Task: estimate the PBEsol+U+V result for MnSO4 (Pmn21).
Answer: d character of the VBM (PBEsol+U+V) 10 %, mean Hubbard parameter U from linear-response calculations 6.70 eV and average intersite interaction V with the ligands from linear-response theory 1.03 eV

Q: What does r²SCAN give for ZrRhSn (P-62c)?
A: The crystal density is 9.12 g/cm^3, the ΔE vs. competing phases is -32 meV/atom, the cohesive energy (E_coh) is 5.64 eV/atom and the density of states at the Fermi level is 0.40 per eV per atom.

Task: estimate the GGA-PBE result for CuMgGd2 (Fm-3m).
Answer: largest site-resolved magnetic moment 7.11 μ_B, μ_0M_s 0.00 T, modulus of the electron spin polarization P(E_F) 0.0 % and lowest energy among non-FM spin configurations, referenced to FM -6 meV per magnetic atom

Task: estimate the GGA-PBE result for CrOF2 (P3_112).
Answer: largest site-resolved magnetic moment 1.39 μ_B, μ_0M_s 0.00 T and lowest energy among non-FM spin configurations, referenced to FM -27 meV per magnetic atom

Task: estimate the r²SCAN result for Co4C (Pm-3m).
Answer: crystal density 8.07 g/cm^3, cohesive energy (E_coh) 5.02 eV/atom and density of states at the Fermi level 1.102 per eV per atom

Task: estimate the r²SCAN result for IrCo2VH (P4_2/mmc).
Answer: crystal density 11.93 g/cm^3, ΔE vs. competing phases 152 meV/atom, cohesive energy (E_coh) 4.82 eV/atom and density of states at the Fermi level 0.49 per eV per atom

Task: estimate the r²SCAN result for HfPdS2 (Pnma).
Answer: E_form -1.28 eV/atom

Task: estimate the r²SCAN result for LuTc2 (P63/mmc).
Answer: calculated electronic band gap 0.00 eV

Task: estimate the r²SCAN+U result for MnV(BO3)2 (R-3).
Answer: crystal density 3.97 g/cm^3

Q: What does GGA-PBE give for MoNi7 (Fm-3m)?
A: The E_form is 0.03 eV/atom.

Task: estimate the r²SCAN result for LiCuC2N2 (P3m1).
Answer: average volume per atom 11.8 Å³ per atom

Task: estimate the PBEsol+DMFT at 600 K with a fixed double counting, paramagnetic result for CoMnLuSi2 (I-4m2) (double counting: fixed, kelvin: 600).
Answer: DMFT bandgap E_g in the PM phase 0.0 eV, long-time local moment from DMFT 2.3 μ_B and DMFT instantaneous local magnetic moment 2.75 μ_B

Task: estimate the the learned potential PET-OMATPES, at its own relaxed structure and not DFT's result for FeMn2LiF8 (C2).
Answer: V (MLIP-relaxed) 11.26 Å³ per atom, MLFF formation energy at the MLFF-optimized geometry -2.857 eV/atom and distance to the convex hull for the structure optimised solely with a machine-learnt potential 20 meV/atom

Q: What does r²SCAN+D4 give for 3R-niobium(IV) selenide?
A: The crystal density is 6.09 g/cm^3, the ΔE vs. competing phases is -57 meV/atom and the density of states at the Fermi level is 0.35 per eV per atom.
In experiments on NbSe2 (hexagonal, high-temperature form), the density is 6.46 g/cm³.

Q: What does r²SCAN+rVV10 give for niobium dioxychloride (P2_1/m)?
A: The average volume per atom is 18.2 Å³ per atom.

Q: What does r²SCAN give for aluminium trifluoride (Cmmm)?
A: The E_form is -3.85 eV/atom.
Experimentally, AlF3 (hexagonal, R-3c) has a formation enthalpy of -1510.4 kJ/mol, or -3.9136 eV/atom (298 K).

Q: What does r²SCAN give for Rh2CsSb2 (I4/mmm)?
A: The average volume per atom is 28.1 Å³ per atom.

Task: estimate the r²SCAN result for Sn2TcZr6 (P-62m).
Answer: crystal density 7.43 g/cm^3, ΔE vs. competing phases 37 meV/atom, cohesive energy (E_coh) 5.66 eV/atom and density of states at the Fermi level 1.00 per eV per atom

Task: estimate the r²SCAN+rVV10 result for NaRbS3 (Cmc2_1).
Answer: net magnetization 0.00 Bohr magnetons per atom

Task: estimate the r²SCAN+rVV10 result for actinium mononitride (Pnma).
Answer: net magnetization 0.00 Bohr magnetons per atom

Task: estimate the r²SCAN result for Ga9Pd2Lu3 (Immm).
Answer: average volume per atom 17.4 Å³ per atom

Q: What does r²SCAN give for cesium cadmium tribromide (I4/mcm)?
A: The average volume per atom is 34.0 Å³ per atom.
Measurements on CsCdBr3 (P63mc) find a volume of 34.87 Å³/atom (293 K, diffraction).

Task: estimate the r²SCANh result for Sn2Sr5As6 (Pbam).
Answer: E_form -1.10 eV/atom

Q: What does HSE give for Be2SiO4 (Pmn21)?
A: The net magnetization is 0.00 Bohr magnetons per atom.

Q: What does r²SCAN give for titanium(IV) oxide (C2/m)?
A: The average volume per atom is 13.1 Å³ per atom.
In experiments on TiO2 (P42/mnm), the volume is 10.38 Å³/atom (diffraction).

Task: estimate the GGA-PBE result for RhTl2NaF6 (Fm-3m).
Answer: E_form -1.95 eV/atom

Q: What does r²SCAN+U give for CrNa2O3 (C2/c)?
A: The calculated electronic band gap is 2.03 eV.

Q: What does r²SCAN with independent particles and HSE06's gap, at 589 nm give for cristobalite-like boron orthophosphate (gap: HSE06, wavelength: 589, thickness: 500)?
A: The refractive index n at 589 nm (below the direct band gap) is 1.58 and the double refraction at 589 nm (if that is longer than the direct-gap wavelength) is 0.013.

Q: What does HSE give for Co3F10 (P-1)?
A: The HSE06 band gap is 3.10 eV.

Q: What does DD-r²SCANH with spin-orbit coupling give for palladium(III) chloride (C2/c)?
A: The minimum direct energy gap less the fundamental gap with the dielectric-dependent hybrid DD-r²SCANH is 0.11 eV.

Q: What does HSE06, on r²SCAN+rVV10's cells give for Ba3GaS4Cl (Pnma)?
A: The pressure coefficient dE_g/dp of the HSE06 bandgap is -1.0 meV per GPa and the dE_g/d(ln V) (HSE06) is 0.05 eV.

Q: What does GGA-PBEsol give for thallium tantalum selenide (I-43m)?
A: The average volume per atom is 29.8 Å³ per atom.